Calculated properties

Formula, Space group, Case, observed, Functional, Remark, Highest Γ-point phonon frequency [1/cm]
CO2, C2221, -, "CO2 (alpha-CO2 (cubic), Pa-3): highest zone-centre phonon = 2344 cm⁻¹ (film, 65 K, infrared transmission spectroscopy)", PBE, without LO-TO splitting, 1198
Cr1 Sb2 W1, "P-6m2, hexagonal", -, -, MACE-MPA-0 (machine-learned potential), not the ground state; doubtful: it relaxed to a cell whose proportions differ from the given one's by over 8%; without LO-TO splitting, 201
Al8 Ba1 Sr1, "Cmmm, orthorhombic", -0.8% uniaxial strain along [100], -, SevenNet-0 (machine-learned potential), without LO-TO splitting, 296
Zn2SeTe, P-4m2, +1% uniaxial strain along [110], -, PBE, without LO-TO splitting, 183
hcp Tl, -, "+1% biaxial strain in the (0001) plane, other dimensions held", -, PBE, "doubtful: the k-mesh, or the interpolation on it, may be too coarse; without LO-TO splitting", 78
In3 Sn2, "Fmmm, orthorhombic", -, -, LDA, without LO-TO splitting, 104
rock-salt LuTe, -, -, -, PBE, without LO-TO splitting, 142
Co2 Ga1 Ge1 Pt2, "P-6m2, hexagonal", -, -, MACE-MPA-0 (machine-learned potential), without LO-TO splitting, 215
Al3 W2, "Fmmm, orthorhombic", -, -, PBE, without LO-TO splitting, 347
hexagonal Na3Bi, "P6_3/mmc, hexagonal", -, -, SevenNet-l3i5 (machine-learned potential), without LO-TO splitting, 170
Al4 As1 P1 Sb2, "I-4, tetragonal", -, -, MACE-MPA-0 (machine-learned potential), without LO-TO splitting, 370
O1 S1 Yb2, "P4/mmm, tetragonal", -, -, MACE-MPA-0+D3(BJ) (machine-learned potential), without LO-TO splitting, 321
Ge1 Ti1, "F-43m, cubic", -, -, PBE, without LO-TO splitting, 243
CsSe2O6, Fd-3m, -, -, MACE-MPA-0 (machine-learned potential), without LO-TO splitting, 480
Mg1 O3 Zn2, "Imm2, orthorhombic", +1.2% uniaxial strain along [001], -, PBEsol, without LO-TO splitting, 535
zinc-blende MgS, -, +0.75% uniaxial strain along [111], unstrained MgS (Fm-3m): highest zone-centre phonon = 240 cm⁻¹ (infrared spectroscopy), SevenNet-0+D3(BJ) (machine-learned potential), without LO-TO splitting, 309
wurtzite InSb, P63mc, -1.5% biaxial strain in the (0001) plane, unstrained InSb (F-43m): highest zone-centre phonon = 184.8 cm⁻¹, PBE, without LO-TO splitting, 173
NaCl-type BaTe, -, -, -, PBEsol, without LO-TO splitting, 96
Al4 Ga1 Sb5, "Imm2, orthorhombic", -, -, PBEsol, without LO-TO splitting, 318
CdZnS2, R3m, "-1.5% biaxial strain in the (10-10) plane, other dimensions held", -, Stillinger-Weber (force field), without LO-TO splitting, 470
RuNbO4, P21/c, -, -, MACE-MPA-0 (machine-learned potential), without LO-TO splitting, 691
Ge3 Si1 Sn2, "P3m1, trigonal", -, -, SevenNet-l3i5 (machine-learned potential), without LO-TO splitting, 317
Mg2SO4, P2/c, -, -, SevenNet-l3i5 (machine-learned potential), without LO-TO splitting, 1109
Ba2FeTaO6, P4/mmm, -, -, PET-OMat-S (machine-learned potential), without LO-TO splitting, 688